First-principles data

We ran MS-PBEl on Rb2HgF6 in Fm-3m (remark: doubtful: a missing or small moment may come from starting with too little spin, or none) and found that its theoretical electronic band gap is 0.00 eV.
When Mg3Hf5Zr in No. 8 is calculated with r2SCAN meta-GGA, the theoretical electronic band gap is 0.00 eV.
We ran r2SCAN+rVV10 on NiSi2 in No. 140 (on the lattice of NiAl2) and found that its theoretical electronic band gap is 0.00 eV.
We ran HISS on ordered InSb0.25P0.75 in No. 221 and found that its theoretical electronic band gap is 0.00 eV.
We ran rVV10 on PoTeCl2 in No. 12 and found that its theoretical electronic band gap is 0.40 eV.
When KAuO2 in No. 63 (-1.5% biaxial strain in the (001) plane) is calculated with DSH, the theoretical electronic band gap is 5.17 eV.
We ran PBEsol+SOC on B3AlN2As2 in No. 8 and found that its theoretical electronic band gap is 0.00 eV.
When Ca2HfVN4 in No. 10 is calculated with HSE06 hybrid DFT (remark: doubtful: a missing or small moment may come from starting with too little spin, or none), the theoretical electronic band gap is 0.00 eV.
When Al4As2PSb in I-4 is calculated with HISS+SOC, the theoretical electronic band gap is 1.83 eV.
When Sc2ZnIn in No. 225 is calculated with HISS, the theoretical electronic band gap is 0.00 eV.
We ran HISS+SOC on Hg3Zn2SeTe4 in R3m and found that its theoretical electronic band gap is 0.24 eV.
When CaMg2Ag2 in I4/mmm is calculated with HSE06 hybrid DFT, the theoretical electronic band gap is 0.00 eV.
When Sr5LaMg2Ag4 in No. 139 is calculated with HISS, the theoretical electronic band gap is 0.00 eV.
We ran r2SCAN meta-GGA on TiNb2N3 in No. 194 and found that its theoretical electronic band gap is 0.00 eV.
We ran HSEsol+SOC on Lu2InSn3O6 in No. 12 (-3% biaxial strain in the (010) plane, other dimensions held) and found that its theoretical electronic band gap is 0.00 eV.
When AlP in No. 136 (+3% uniaxial strain along [001]) is calculated with HSE06 hybrid DFT, the theoretical electronic band gap is 2.10 eV. Experiment gives unstrained AlP (F-43m) a band gap of 2.45 eV (300 K).
When Ti2CrMn2Fe in No. 12 is calculated with DFT (PBEsol), the theoretical electronic band gap is 0.00 eV.
We ran DFT-LDA on LaPtGe3 in No. 107 (+3% uniaxial strain along [001]) and found that its theoretical electronic band gap is 0.00 eV.
When Lu2Pd2Ge in No. 71 is calculated with HSE06 hybrid DFT, the theoretical electronic band gap is 0.00 eV.
We ran revM06 on GaAlB2P4 in Amm2 (-2% biaxial strain in the (001) plane) and found that its theoretical electronic band gap is 2.39 eV.
We ran HSE12+SOC on TaNb3C2N2 in No. 156 and found that its theoretical electronic band gap is 0.00 eV.
We ran HSE06 hybrid DFT on MgSnO3 in No. 12 and found that its theoretical electronic band gap is 3.92 eV. As measured, MgSnO3 (phase not stated) has an optical gap of 3.38 eV (film, direct allowed, spray-deposited from 1:1 Mg:Sn solution, annealed at 500 C, Tauc plot).
When BiTaO4 in No. 36 is calculated with HISS, the theoretical electronic band gap is 4.75 eV. In the lab, BiTaO4 (P-1) shows a band gap of 3.06 eV (powder, UV-vis diffuse reflectance).
When MgB2SiN4 in No. 121 is calculated with r2SCAN meta-GGA, the theoretical electronic band gap is 3.48 eV.
We ran HISS+SOC on MgCu2SiS3Se in No. 8 and found that its theoretical electronic band gap is 3.32 eV.
When Sc4As3Se in No. 65 is calculated with HSE06 hybrid DFT, the theoretical electronic band gap is 0.00 eV.
We ran HSE06 hybrid DFT on InAu2Sb in No. 166 (+0.8% uniaxial strain along [1-100]) and found that its theoretical electronic band gap is 0.00 eV.
We ran DFT (PBEsol) on Fe5W3 in No. 155 and found that its theoretical electronic band gap is 0.00 eV.
We ran HSE06 hybrid DFT on Sc4ZrTiIn6 in No. 139 and found that its theoretical electronic band gap is 0.00 eV.
We ran r2SCAN meta-GGA on pyrite-type TiO2 in No. 205 and found that its theoretical electronic band gap is 1.82 eV. When TiO2 (phase not stated) is measured, the band gap is 3.03 eV (300 K).
We ran HSE06 hybrid DFT on OsRuAs4 in No. 10 and found that its theoretical electronic band gap is 1.11 eV.
We ran HSE06 hybrid DFT on TaMoAsP in No. 44 and found that its theoretical electronic band gap is 0.00 eV.